With LDA, we obtain for NbPtS<sub>2</sub>TeSe (P1) (P1 order with 80% unlike pairs) a density of states within about 0.4 eV of the Fermi level of 0.494 states/eV per atom.
Calculations on thallous arsenate (P-43n) with r²SCAN yield a hole mass (harmonic mean over directions) of 0.717 m_e.
With r²SCAN, we obtain for Ag<sub>12</sub>CuIn<sub>3</sub> (P4/mmm) (-1.2% uniaxial strain along [110]) (remark: doubtful) an energy relative to the unstrained cell of 0.867 meV/atom.
Calculations on La<sub>3</sub>Zr<sub>3</sub>Pd<sub>8</sub> (R3) with r²SCAN yield an energy of formation of -0.72 eV/atom.
With r²SCAN, we obtain for NiAuAg<sub>3</sub>In (P-6m2) (on the lattice of NiAuCu3In) a density of states within about 0.2 eV of the Fermi level of 0.306 states/eV per atom.
Calculations on ordered Sc<sub>2</sub>In<sub>0.5</sub>Ga<sub>0.5</sub>N (P-6m2) with MACE-MPA-0 (machine-learned potential) yield a lowest optical phonon at the zone centre (negative if imaginary) of 56.98 cm⁻¹.
Calculations on pentavanadium octasulfide (C2/m) (+1.5% biaxial strain in the (100) plane) with HSE yield a theoretical band gap of 0.80 eV.
Calculations on ferroelectric orthorhombic hafnium(IV) oxide (-1.5% uniaxial strain along [001]) with B1WC yield a theoretical smallest direct gap of 6.092 eV. Experimentally, unstrained HfO2 (monoclinic, P21/c) has a smallest direct gap of 5.61 eV (powder, 300 K, diffuse reflectance).
Calculations on AgCu2PTe4 (I-42m) with GGA-PBEsol yield an energy of formation of 0.03 eV/atom.
With HSE06+D3(BJ), we obtain for C<sub>5</sub>H<sub>6</sub>N<sub>2</sub>O<sub>5</sub> (P-1) (at 1 GPa) a mean electron mass of 6.45 m_e.
Calculations on hexagonal tungsten silicide with r²SCAN yield a median energy of the optical transitions of 3.306 eV.
Calculations on Sn3SSe2Te3 (P3m1) with LDA yield a density of states within about 0.2 eV of the Fermi level of 0.298 states/eV per atom.
Calculations on lithium hexafluorohafnate (P-31m) (at 3 GPa) with LDA yield a mean electronic relative permittivity of 2.361, a long-wavelength refractive index (mean over directions) of 1.537 and a birefringence (extraordinary less ordinary index) of 0.006.
Calculations on Hf2TeOH2Br2 (Pm) with MGGAC (remark: doubtful) yield a hole mass (harmonic mean over directions) of 0.960 m_e.
Calculations on thiourea (thiocarbamide) (Pnma) with OFR2 yield a theoretical smallest direct gap of 3.535 eV.
With rVV10, we obtain for Np<sub>2</sub>Te<sub>5</sub> (P4<sub>2</sub>/nmc) a density of states within about 0.4 eV of the Fermi level of 1.248 states/eV per atom and a spin polarisation near the Fermi level of 80.63 %.